Calculated properties

* tetragonal ZrGeO₄ (zirconium orthogermanate) (P4/nbm): rigid-ion Morse (force field) bulk elastic modulus 262 GPa; vs lab value: ZrGeO4 (I41/a): bulk modulus = 238 GPa (high-pressure angle-dispersive powder X-ray diffraction)
* cubic barium metatitanate, at 3 GPa: rigid-ion Morse (force field) bulk elastic modulus 177 GPa; vs lab value: BaTiO3 (cubic perovskite, Pm-3m) at ambient pressure: bulk modulus = 200 GPa
* Cu2InGaO4 (P-3m1): GGA-PBEsol bulk elastic modulus 146 GPa
* monoclinic intermetallic Fe₃CoNi₈ (P2/m): EAM (force field) bulk elastic modulus 159 GPa